DFT results

crystal & symmetry & theory & remark & formation energy [eV per atom] & experiment \\
\hline
rutile F2Zn & P42/mnm & revPBE & - & -2.19 & formation enthalpy -764.4 kJ/mol, or -2.641 eV/atom (298 K, fluorine bomb calorimetry) \\
AsIn5P4 & I-4 & DFT (PBEsol) & - & -0.21 & - \\
cubic HgTe & F-43m & DFT-LDA & - & -0.10 & formation enthalpy -0.167 eV/atom (cubic, 298 K) \\
W2Ti2S7Se & Cm & PBE+D3(BJ) & - & -1.01 & - \\
As3Br3Cd2Si2 & Cm & rev-vdW-DF2 & - & -0.30 & - \\
cubic perovskite BiKO3 & Pm-3m & LAK & - & -1.26 & - \\
InN2Sc & R3m & PET-OMat-S (machine-learned potential) & - & -0.81 & - \\
HfO5W & Pm & DFT-LDA & doubtful: it includes the strain energy of another functional's geometry & -3.01 & - \\
NaSb & F-43m & PBEsol+D3(BJ) & doubtful: it includes the strain energy of another functional's geometry & 0.81 & NaSb (P21/c): formation enthalpy -66.11 kJ/mol (selected value of Hultgren et al.) \\
Ba2O6TiV & P4/mmm & DFT-LDA & doubtful: it includes the strain energy of another functional's geometry & -3.53 & - \\
Ga4NPAs2 & Aem2 & PBE+D3(BJ) & doubtful: it includes the strain energy of another functional's geometry & -0.27 & - \\
wurtzite ZnS & P63mc & r²SCAN+D3(BJ) & doubtful: it includes the strain energy of another functional's geometry & -1.03 & ZnS (cubic, F-43m): formation enthalpy -205.2 kJ/mol (298 K) \\
Al10RuTi5 & P4mm & TPSS & doubtful: it includes the strain energy of another functional's geometry & -0.45 & - \\
Co2Ni3Si10 & I4/mmm & DFT (PBE) & doubtful: it includes the strain energy of another functional's geometry & -0.39 & - \\
Ge5Sb8Si & Pm & DFT-LDA & - & 0.34 & - \\
Cd2O6SiZr & Fm-3m & DFT (r2SCAN) & doubtful: it includes the strain energy of another functional's geometry & -2.31 & - \\
AlGa7Zn4 & Amm2 & PET-OMat-S (machine-learned potential) & - & 0.03 & - \\
Bi2Cu2Zr & P-3m1 & DFT (PBEsol) & - & -0.09 & - \\
FeHfO6Sr2 & Fm-3m & TPSS & doubtful: it includes the strain energy of another functional's geometry & -2.71 & - \\
O4Pd2V & P42/mbc & PBE+U & - & -1.19 & - \\
ScBiAl2O6 & R32 & DFT (r2SCAN) & - & -2.82 & - \\
TaTi2IrO8 & Pmmm & DFT-LDA & doubtful: it includes the strain energy of another functional's geometry & -2.77 & - \\
Mg2PCl & R3m & r²SCAN+D3(BJ) & - & -1.01 & - \\
HfNbSe8V2 & P2/m & revPBE & doubtful: it includes the strain energy of another functional's geometry & -0.62 & - \\